First-principles data

cristobalite-type BPO4 [I-4]; DD-r2SCANH; computed band gap: 12.10 eV
RbIn$_2$BrCl$_2$ [Immm, No. 71]; optB86b-vdW; computed band gap: 2.31 eV
Ag$_3$TaTe$_4$ [P-43m, No. 215]; HSE06; computed band gap: 1.94 eV
KNbN$_2$ [Pbca, No. 61]; HSE06; computed band gap: 3.20 eV
Cs$_2$CuScCl$_6$ [Fm-3m, No. 225]; HSE06; computed band gap: 3.96 eV
Cs2SeBr2Cl4 [I4/mmm]; HSE06; computed band gap: 2.72 eV
MgMoO4 [P-421m]; r2SCAN; computed band gap: 2.00 eV [lab value: MgMoO4 (C2/m): band gap = 4.97 eV (single crystal, optical absorption edge)]
Cs$_3$Ag$_3$As$_2$ [R-3m, No. 166]; DD-r2SCANH with spin-orbit coupling; computed band gap: 2.32 eV
BaZr(BO$_3$)$_2$ [R-3, No. 148]; HSE06; computed band gap: 6.06 eV
Zn7BeSi4O16 [P2]; HSE06; computed band gap: 4.83 eV
TlSbTe2 [R-3m]; HSE06; computed band gap: 0.32 eV
SrSeO3 [Pnma]; HSE06; computed band gap: 5.30 eV